Simulation summary

TaP (tantalum phosphide) (space group P-6m2, #187), substitutional zirconium on the tantalum site (Zr_{Ta}), under -1.2% of biaxial strain in the (0001) plane, 1 in 18 by PBE -> a-axis length 3.281 angstrom, unit cell dimension c 3.382 angstrom, average of the 6 shortest interatomic distances from the doping site 2.579 angstrom, relative change in mean atomic volume 0.463 %
Bi2Te3 (space group R-3m) by PBE+D3(BJ) -> a-axis length 4.387 angstrom, unit cell dimension c 30.26 angstrom, crystallographic density Dx 7.909 g/cm³, avg. NN distance rNN 3.104 angstrom, average interlayer spacing 10.09 angstrom [expt.: a = 4.38, c = 30.436 Å (rhombohedral tetradymite, 300 K, hexagonal setting, powder XRD), density = 7.73 g/cm³ (298 K)]
Hf2SSeTe2 (space group Pm, #6) by PBE+D3(BJ) -> a-axis length 6.324 angstrom, b lattice parameter 3.764 angstrom, unit cell dimension c 6.522 angstrom, crystallographic density Dx 7.736 g/cm³, avg. NN distance rNN 2.667 angstrom, interaxial angle β in the conventional cell 90.12 degrees
AgAu (space group R-3m), In substituting for Ag, 1 in 16 by PBEsol -> a-axis length 2.885 angstrom, unit cell dimension c 14.09 angstrom, average of the 12 shortest interatomic distances from the doping site 2.903 angstrom, relative change in mean atomic volume 0.682 %
Mg2SnSiN4 (space group I-4, #82), substitutional silver on the magnesium site (Ag_{Mg}) (site 1 of 2), 1 in 8 by PBEsol -> a-axis length 4.756 angstrom, unit cell dimension c 8.712 angstrom, average of the 4 shortest interatomic distances from the doping site 2.221 angstrom, relative change in mean atomic volume 0.926 %
chalcopyrite beryllium silicon nitride, substitutional sulfur on the nitrogen site (S_{N}), 1 in 16 by PBEsol -> a-axis length 4.111 angstrom, unit cell dimension c 8.223 angstrom, average of the 4 shortest interatomic distances from the doping site 2.067 angstrom, relative change in mean atomic volume 4.159 %
InGaPAs (space group Pm) by PBE -> a-axis length 5.878 angstrom, b lattice parameter 4.131 angstrom, unit cell dimension c 12.36 angstrom
Ti2GaC MAX phase, substitutional lead on the gallium site (Pb_{Ga}), 1 in 8 by PBEsol -> a-axis length 3.060 angstrom, unit cell dimension c 13.38 angstrom, average of the 12 shortest interatomic distances from the doping site 2.972 angstrom, relative change in mean atomic volume 1.611 %
InAlN2 (space group Cm, #8), substitutional oxygen on the nitrogen site (O_{N}) (site 1 of 4), 25% O by PBEsol -> a-axis length 12.06 angstrom, b lattice parameter 3.289 angstrom, unit cell dimension c 5.909 angstrom, average of the 4 shortest interatomic distances from the doping site 2.094 angstrom, relative change in mean atomic volume 2.017 %
GeSi2 (space group P-3m1, #164), substitutional antimony on the germanium site (Sb_{Ge}), 1 in 8 by PBEsol -> a-axis length 3.925 angstrom, unit cell dimension c 9.569 angstrom, average of the 4 shortest interatomic distances from the doping site 2.588 angstrom, relative change in mean atomic volume 1.365 %
HfSnO4 (space group P2/c, #13) by PBE -> a-axis length 5.691 angstrom, b lattice parameter 5.689 angstrom, unit cell dimension c 6.025 angstrom, crystallographic density Dx 7.007 g/cm³, avg. NN distance rNN 2.069 angstrom, interaxial angle β in the conventional cell 118.6 degrees
InGaAlAs3 (space group Pmm2, #25), substitutional zinc on the aluminum site (Zn_{Al}) (site 2 of 2), 12.5% Zn by PBEsol -> a-axis length 4.075 angstrom, b lattice parameter 12.32 angstrom, unit cell dimension c 5.834 angstrom, average of the 4 shortest interatomic distances from the doping site 2.441 angstrom, relative change in mean atomic volume -0.219 %
Ba3Ca (space group P6_3/mmc, #194) by r2SCAN -> a-axis length 8.743 angstrom, unit cell dimension c 7.226 angstrom
Zr2CN (space group R-3m, #166) by PBEsol -> a-axis length 3.264 angstrom, unit cell dimension c 15.99 angstrom
TiRu3O8 (space group Cmmm), Cl substituting for O (site 3 of 3), 1 in 16 by PBEsol -> a-axis length 6.756 angstrom, b lattice parameter 6.532 angstrom, unit cell dimension c 5.862 angstrom, average of the 3 shortest interatomic distances from the doping site 2.235 angstrom, relative change in mean atomic volume 3.777 %
AlN (space group Fm-3m), S substituting for N, 1 in 16 by PBEsol -> a-axis length 4.132 angstrom, average of the 6 shortest interatomic distances from the doping site 2.233 angstrom, relative change in mean atomic volume 6.303 %
Cr (chromium) (space group Im-3m, #229), substitutional titanium (Ti_{Cr}), 6.25% Ti by PBEsol -> a-axis length 2.833 angstrom, average of the 8 shortest interatomic distances from the doping site 2.483 angstrom, relative change in mean atomic volume 1.937 %
Ti3IrSi4 (space group Pm, #6), substitutional aluminum on the silicon site (Al_{Si}) (site 1 of 4), 1 in 16 by PBEsol -> a-axis length 4.919 angstrom, b lattice parameter 3.782 angstrom, unit cell dimension c 6.114 angstrom, average of the 9 shortest interatomic distances from the doping site 2.585 angstrom, relative change in mean atomic volume 0.596 %
Heusler TiFe2Sn (space group Fm-3m) by PBE -> a-axis length 6.041 angstrom [expt.: a = 6.062 Å (polycrystal, 95.68% dense, 295 K, powder X-ray diffraction)]
24R-silicon carbide, substitutional aluminum on the silicon site (Al_{Si}) (site 8 of 8), 4.17% Al by PBEsol -> a-axis length 3.085 angstrom, unit cell dimension c 60.59 angstrom, average of the 4 shortest interatomic distances from the doping site 1.983 angstrom, relative change in mean atomic volume 0.679 %
SbIn2As3 (space group P-6m2) by LDA -> a-axis length 3.887 angstrom, unit cell dimension c 10.51 angstrom
Pt2SSe3 (space group P2/m, #10) by PBE+D3(BJ) -> a-axis length 6.447 angstrom, b lattice parameter 3.720 angstrom, unit cell dimension c 9.596 angstrom, crystallographic density Dx 9.512 g/cm³, avg. NN distance rNN 2.466 angstrom, interaxial angle β in the conventional cell 90.26 degrees
SnSiGe2 (space group P3m1, #156), substitutional antimony on the tin site (Sb_{Sn}), 11.1% Sb by PBE -> a-axis length 4.166 angstrom, unit cell dimension c 6.893 angstrom, average of the 4 shortest interatomic distances from the doping site 2.652 angstrom, relative change in mean atomic volume 0.331 %
TaC (tantalum carbide) (space group P6_3mc, #186) by r2SCAN -> a-axis length 3.413 angstrom, unit cell dimension c 11.07 angstrom
Mg4SSe3 (space group P-6m2, #187) by r2SCAN -> a-axis length 4.454 angstrom, unit cell dimension c 11.05 angstrom, crystallographic density Dx 3.202 g/cm³, avg. NN distance rNN 2.572 angstrom, shortest interatomic distance 2.572 angstrom
Pt2Si3C3Sn2 (space group P3m1, #156), substitutional boron on the carbon site (B_{C}) (next to 1 Si), 1 in 12 by PBEsol -> a-axis length 3.192 angstrom, unit cell dimension c 16.71 angstrom, mean nearest-neighbor distance dNN of the dopant site 1.949 angstrom, relative change in mean atomic volume 0.311 %
B-Nb2O5 (space group C2/c) by PBEsol -> a-axis length 12.79 angstrom, b lattice parameter 4.887 angstrom, unit cell dimension c 5.552 angstrom [expt.: a = 12.73 Å (crystal structure determination, on the paper's own axes)]
Cd2ZnSeTe2 (space group P3m1, #156), substitutional sulfur on the selenium site (S_{Se}), 1 in 4 by PBEsol -> a-axis length 4.383 angstrom, unit cell dimension c 10.76 angstrom, average of the 4 shortest interatomic distances from the doping site 2.569 angstrom, relative change in mean atomic volume -1.032 %
CdSn5O6 (space group Pm) by PBE+D3(BJ) -> a-axis length 6.012 angstrom, b lattice parameter 3.873 angstrom, unit cell dimension c 8.900 angstrom, crystallographic density Dx 6.475 g/cm³, avg. NN distance rNN 2.173 angstrom, interaxial angle β in the conventional cell 97.09 degrees
TaSiC2 (space group P6_3mc, #186), substitutional arsenic on the carbon site (As_{C}) (next to 1 Si and 3 Ta), 1 in 16 by PBE -> a-axis length 3.218 angstrom, unit cell dimension c 11.42 angstrom, average of the 4 shortest interatomic distances from the doping site 2.449 angstrom, relative change in mean atomic volume 2.976 %
NaSn2As2 (space group R-3m, #166), substitutional germanium on the arsenic site (Ge_{As}), 1 in 14 by PBE -> a-axis length 4.081 angstrom, unit cell dimension c 27.85 angstrom, average of the 3 shortest interatomic distances from the doping site 2.723 angstrom, relative change in mean atomic volume 0.271 %
c-boron phosphide by r2SCAN -> a-axis length 4.538 angstrom, crystallographic density Dx 2.970 g/cm³, avg. NN distance rNN 1.965 angstrom, B–neighbour distance averaged over the 4 closest atoms 1.965 angstrom [expt.: a = 4.536 Å (zinc blende, powder, X-ray diffraction), density = 2.97 g/cm³ (cubic, theoretical density)]